{"compound": "orthorhombic NiNO2F6", "space_group": "Cmmm, no. 65", "system": "with the lattice vectors of PtNO2F6", "method": "r²SCAN+D3(BJ)", "degree of spin polarisation around E_F [%]": -96.78, "largest single-site spin moment (m_max) [Bohr magnetons]": 0.288}
{"compound": "tetragonal FeCo4In5", "space_group": "P4/mmm, no. 123", "method": "optPBE-vdW", "calculated band-gap energy [eV]": 0.00}
{"compound": "orthorhombic Hf2WNi4Ge4", "space_group": "Immm, no. 71", "method": "DFT-PBEsol", "cell volume per atom [Å³ per atom]": 14.1}
{"compound": "monoclinic H4MnO2Cl2", "space_group": "C2/m, no. 12", "system": "+1.5% uniaxial strain parallel to [001]", "method": "DFT-r2SCAN", "remark": "not the ground state", "largest single-site spin moment (m_max) [Bohr magnetons]": 4.557, "strain energy [meV per atom]": 0.199, "tension-positive uniaxial stress [GPa]": 0.543}
{"compound": "monoclinic Ba3SrCu4O8", "space_group": "Cm, no. 8", "system": "biaxially strained by +3% in the (010) plane", "method": "DFT-r2SCAN", "remark": "doubtful", "distance from copper to the furthest atom in its first coordination sphere [Å]": 1.986}
{"compound": "YRu2NiGa4", "space_group": "R-3m", "method": "DFT-r2SCAN", "crystallographic density D_x [g cm⁻³]": 8.234, "mean nearest-neighbour distance [Å]": 2.567, "lattice parameter a [Å]": 4.171, "cell length c [Å]": 25.25, "average distance from the Ru site to its 10 nearest neighbors [Å]": 2.655}
{"compound": "cubic perovskite KCdF3", "method": "PBEsol+D3(BJ)", "strong-absorption onset (α = 10 μm⁻¹) [eV]": 5.278, "reflectivity R(λ = 589 nm) [%]": 4.643, "refractive index at a wavelength of 589 nm": 1.549, "extinction coefficient at 589 nm": 0.000, "refractive index at a wavelength of 193 nm": 1.708, "extinction coefficient at 193 nm": 0.485, "experiment": "KCdF3 (Pnma): refractive index 1.46 (at 589 nm)"}
{"compound": "211 MAX phase Ti2AlC", "system": "-1% uniaxial strain parallel to [1-100]", "method": "DFT-r2SCAN", "density of states within about 0.2 eV of the Fermi energy [states/eV per atom]": 0.326, "strain energy [meV per atom]": 1.335, "tension-positive uniaxial stress [GPa]": -3.116}
{"compound": "tetragonal NpAsS", "space_group": "P4/nmm, no. 129", "system": "biaxially strained by +1.5% in the (001) plane", "method": "HISS", "remark": "doubtful: the k-mesh, or the interpolation on it, may be too coarse", "net magnetization [μ_B/atom]": 1.24}
{"compound": "cubic LiZrRhGe", "space_group": "F-43m, no. 216", "method": "DFT-PBEsol", "single-crystal elastic constant C44 [GPa]": 99.82, "ν (Hill average)": 0.293, "polycrystalline longitudinal elastic wave velocity v_l [km s⁻¹]": 5.624, "S-wave velocity of the polycrystalline material [km s⁻¹]": 3.041, "elastic Debye temperature θ_D [K]": 411.9}
{"compound": "orthorhombic MgCdHgTe3", "space_group": "C222_1, no. 20", "method": "DFT-PBEsol", "formation energy [eV/atom]": -0.44}
{"compound": "rhombohedral Ag4CuCl5", "space_group": "R3m, no. 160", "system": "biaxially strained by +1.6% in the (0001) plane", "method": "DFT-r2SCAN", "m_h* (harmonic average over directions) [m₀]": 1.524, "strain energy [meV per atom]": 0.514, "⟨σ_∥⟩ (tension positive) [GPa]": 0.295}
{"compound": "C28H30O2S2", "space_group": "P-1", "system": "at 1.5 GPa", "method": "r²SCAN+D3(BJ)", "calculated direct gap E_g,dir [eV]": 0.799}
{"compound": "tetragonal Sb2InSn", "space_group": "P4/mmm, no. 123", "system": "under biaxial strain of -3% in the (001) plane, other dimensions fixed", "method": "DFT-PBEsol", "remark": "doubtful: the k-mesh, or the interpolation on it, may be too coarse", "density of states within about 0.2 eV of the Fermi energy [states/eV per atom]": 0.466, "average Fermi velocity [10⁵ m/s]": 9.416}
{"compound": "MgSn2O3", "space_group": "P3m1", "method": "evGW0@PBEsol", "calculated direct gap E_g,dir [eV]": 2.714}
{"compound": "hexagonal Cs4RbKSb2", "space_group": "P-62m, no. 189", "method": "DFT-r2SCAN", "cell volume per atom [Å³ per atom]": 52.3}
{"compound": "tetragonal TiNb2In", "space_group": "P4_2/mmc, no. 131", "method": "DFT-HSE06", "formation energy [eV/atom]": -0.07}
{"compound": "tetragonal Ag2PbSiO4", "space_group": "I-4, no. 82", "method": "GW (G0W0@PBEsol)", "calculated direct gap E_g,dir [eV]": 2.410}
{"compound": "MnB2", "space_group": "P6/mmm", "system": "-1.2% uniaxial strain along [0001]", "method": "DFT-r2SCAN", "cell volume per atom [Å³ per atom]": 7.8, "experiment": "unstrained MnB2 (P6/mmm): volume 7.93 Å³/atom (diffraction)"}
{"compound": "chalcopyrite ZnSiAs2", "system": "biaxially strained by -1.2% in the (110) plane", "method": "DFT-HSE06", "lattice parameter a [Å]": 5.610, "cell length c [Å]": 10.79, "crystallographic density D_x [g cm⁻³]": 4.759, "mean nearest-neighbour distance [Å]": 2.369, "minimum first-shell distance around Zn [Å]": 2.442, "distance from zinc to the furthest atom in its first coordination sphere [Å]": 2.458, "experiment": "unstrained ZnSiAs2 (I-42d): a = 5.606 Å, density 4.69 g/cm³ (298 K, pycnometry)"}
{"compound": "monoclinic BaSbO3", "space_group": "C2/m, no. 12", "method": "SevenNet-l3i5 (machine-learned potential)", "remark": "doubtful: the cell is unstable against strain in DFT", "incompressibility [GPa]": 117}
{"compound": "MoCo4Pt", "space_group": "F-43m", "system": "+3% biaxial strain in the (001) plane", "method": "DFT-r2SCAN", "remark": "doubtful", "net magnetization [μ_B/atom]": 1.07}
{"compound": "Ag3In2", "space_group": "C2/m", "method": "DFT-PBEsol", "formation energy [eV/atom]": 0.03}
{"compound": "monoclinic Fe2PdPtTe8", "space_group": "C2/m, no. 12", "system": "biaxially strained by -1% in the (001) plane", "method": "DFT-PBEsol", "net magnetization [μ_B/atom]": 0.15}